PBE predicts that tetragonal gadolinium hafnium germanide GdHf2Ge2 in I4/mmm has a volume of 21.9 Å³/atom.
MACE-MPA-0 (machine-learned potential) predicts that rhombohedral CdZnSeTe in R3m has a volume of 30.0 Å³/atom.
PBEsol predicts that rhombohedral Pt-Ni-Al compound PtNi3Al4 in R3 (P = 1.5 GPa) has a volume of 12.6 Å³/atom.
r²SCAN predicts that cubic Sr2Si has a volume of 37.1 Å³/atom. Measurements on Sr2Si (Pnma) find a volume of 33.35 Å³/atom (diffraction).
PBE+D3(BJ) gives rhombohedral indium aluminum gallium oxide InAl2GaO6 in R3 a volume of 10.0 Å³/atom.
PET-MAD-S 1.6 (machine-learned potential) gives rhombohedral Cu-Zn compound Cu3Zn2 in R-3m a volume of 12.4 Å³/atom.
PET-OMat-S (machine-learned potential) gives trigonal Cd2Zn2SeSTe2 in P3m1 a volume of 28.8 Å³/atom.
optB88-vdW gives 1T-PtSe2 a volume of 22.2 Å³/atom. Measurements on PtSe2 (P-3m1) find a volume of 20.18 Å³/atom (diffraction).
MS2 gives cubic Cu in Fm-3m a volume of 11.2 Å³/atom. As measured, it has a volume of 11.81 Å³/atom (diffraction).
r²SCAN gives rhombohedral cobalt palladium silicide Co3PdSi4 in R3 (under uniaxial strain of +0.5% in the [0001] direction) a volume of 11.4 Å³/atom.
EAM (force field) predicts that tetragonal Ti-Cu-Al compound Ti7Cu3Al4 in P4mm ((001)-plane biaxial strain: -3%) has a volume of 16.0 Å³/atom.
PBEsol predicts that tetragonal rubidium manganese antimonide RbMnSb in P4/nmm has a volume of 29.7 Å³/atom. Measurements on it find a volume of 31.60 Å³/atom (diffraction).
LDA gives HfPtS4 in P2/m (-0.75% biaxial strain in the (100) plane) a volume of 19.0 Å³/atom.
LDA gives Zn4S3Se in Pm (+1.5% uniaxial strain along [001]) a volume of 19.4 Å³/atom.
LDA gives monoclinic indium gallium phosphide InGa2P3 in Cm (under uniaxial strain of +2.25% in the [100] direction) a volume of 21.6 Å³/atom.
MACE-MPA-0+D3(BJ) (machine-learned potential) predicts that layered hexagonal AlN (under uniaxial strain of -1.2% in the [0001] direction) has a volume of 9.6 Å³/atom. Experimentally, unstrained AlN (P63mc) has a volume of 10.43 Å³/atom (diffraction).
PBE+D3(BJ) gives monoclinic niobium tungsten molybdenum sulfide NbWMo2S8 in Cm (P = 1.5 GPa) a volume of 17.1 Å³/atom.
LDA predicts that rhombohedral GaAlAsSb in R3m ((0001)-plane biaxial strain: +2%) has a volume of 26.0 Å³/atom.
SevenNet-l3i5 (machine-learned potential) predicts that monoclinic Ag-Cu-Sn compound Ag3Cu9Sn4 in Pm has a volume of 15.7 Å³/atom.
PET-MAD-S 1.6 (machine-learned potential) predicts that orthorhombic cadmium calcium fluoride CdCaF4 in Cmmm has a volume of 15.5 Å³/atom.
GFN1-xTB (tight binding) predicts that monoclinic gallium aluminum arsenide Ga2AlAs3 in Cm (Cm-type order, 44% pairs of dissimilar atoms) has a volume of 23.2 Å³/atom.
GFN1-xTB (tight binding) predicts that tetragonal ordered GaP0.25As0.75 in I-42m ((001)-plane biaxial strain: -1.5%) has a volume of 23.2 Å³/atom.
PBEsol predicts that orthorhombic lead titanium hafnium oxide Pb2TiHfO6 in Amm2 (P = 3 GPa) has a volume of 12.9 Å³/atom.
r²SCAN gives L12 YIn3 a volume of 24.6 Å³/atom. When it is measured, the volume is 24.33 Å³/atom (diffraction).